Compound	Symmetry	experiment	Functional	Volume per atom [Å3/atom]
monocalcium aluminate (CaAl2O4)	P2_1/m, No. 11	CaAl2O4 (P21/c): volume = 12.76 Å³/atom (diffraction)	r2SCAN	10
Na3RhF6	P21/c	-	r²SCAN+rVV10	12
LiAlTe2	I-42d	-	r²SCAN+rVV10	30
KPt3Si	Pm-3m, No. 221	-	r²SCAN+rVV10	20
Th3Ni6H	R32	-	r2SCAN	16
La2TbAl6	C2/m	-	r2SCAN	23
ZrSnO4	P2/c, No. 13	-	r2SCAN	12
BaZnBr4	Pnna, No. 52	-	r2SCAN	34
tricalcium phosphate (Ca3(PO4)2)	R-3m, No. 166	volume = 11.42 Å³/atom (diffraction)	r²SCAN+rVV10	11
cesium hexafluoroantimonate (CsSbF6)	R-3, No. 148	volume = 18.62 Å³/atom (diffraction)	r2SCAN	18
La3Ga	Pm-3m, No. 221	-	PBE	30
BiScGeTe4	R3m, No. 160	-	r²SCAN+rVV10	31
ScTiPt2	Fm-3m, No. 225	-	r²SCAN+rVV10	17
BaSnS2	P2_1/m, No. 11	BaSnS2 (P21/c): volume = 28.57 Å³/atom (diffraction)	vdW-DF-cx	28
LiSi5BO12	Cc, No. 9	-	r2SCAN	19
ZnRh2Se4	Fd-3m, No. 227	-	r2SCAN	20